First-principles data

We ran hybrid DFT (HSE06) on BaGeTeO6 (P312) and found that its calculated minimum vertical gap between the valence and conduction bands is 5.25 eV. When monoclinic In4TiGe3O14 (#4) is calculated with hybrid DFT (HSE06), the calculated minimum vertical gap between the valence and conduction bands is 3.28 eV. We ran HSE06+D3 on GaAlSe2 (P-3m1) and found that its calculated minimum vertical gap between the valence and conduction bands is 2.45 eV, its volumetric mass density is 4.46 g/cm3 and its energy above the convex hull of competing phases is 52 meV atom⁻¹. When orthorhombic Ag2ZrF6 (#31) is calculated with DFT (r2SCAN), the calculated minimum vertical gap between the valence and conduction bands is 2.82 eV. We ran HSE06+D3 on rhombohedral CuAlS2 (copper aluminum sulfide) (#160) and found that its calculated minimum vertical gap between the valence and conduction bands is 0.97 eV, its volumetric mass density is 3.55 g/cm3 and its energy above the convex hull of competing phases is 133 meV atom⁻¹. Experiment gives CuAlS2 (I-42d) a band gap of 3.5 eV (optical absorption and thermoreflectance). Experiment gives CuAlS2 (chalcopyrite, I-42d) a density of 3.47 g/cm³. When monoclinic potassium hexachlorotellurate(IV) is calculated with hybrid DFT (HSE06), the calculated minimum vertical gap between the valence and conduction bands is 3.63 eV. When trigonal BiIrWO6 (#149) is calculated with DFT (r2SCAN), the calculated minimum vertical gap between the valence and conduction bands is 1.40 eV. We ran hybrid DFT (HSE06) on orthorhombic SrMgH4 (#36) and found that its calculated minimum vertical gap between the valence and conduction bands is 4.26 eV. We ran hybrid DFT (HSE06) on tetragonal Ba3In2O5Cl2 (#139) and found that its calculated minimum vertical gap between the valence and conduction bands is 3.97 eV. We ran hybrid DFT (HSE06) on orthorhombic BaMg2Sb2 (#62) and found that its calculated minimum vertical gap between the valence and conduction bands is 1.30 eV. We ran hybrid DFT (HSE06) on hexagonal ScTaN2 (#194) and found that its calculated minimum vertical gap between the valence and conduction bands is 0.33 eV. We ran hybrid DFT (HSE06) on Tl2Pb3Cl12 (P-3) and found that its calculated minimum vertical gap between the valence and conduction bands is 2.89 eV. When rhombohedral ThZnAsN (#166) is calculated with HSE06+D3, the calculated minimum vertical gap between the valence and conduction bands is 1.53 eV, the volumetric mass density is 8.73 g/cm3 and the energy above the convex hull of competing phases is 12 meV atom⁻¹. We ran hybrid DFT (HSE06) on tetragonal BaAgP (#129) and found that its calculated minimum vertical gap between the valence and conduction bands is 0.14 eV. When rhombohedral LiSbTeO6 (#146) is calculated with hybrid DFT (HSE06), the calculated minimum vertical gap between the valence and conduction bands is 2.96 eV. We ran hybrid DFT (HSE06) on CdAl2S4 (P21) and found that its calculated minimum vertical gap between the valence and conduction bands is 3.39 eV. Experiment gives CdAl2S4 (tetragonal, I-4) a band gap of 4.2 eV (approximate).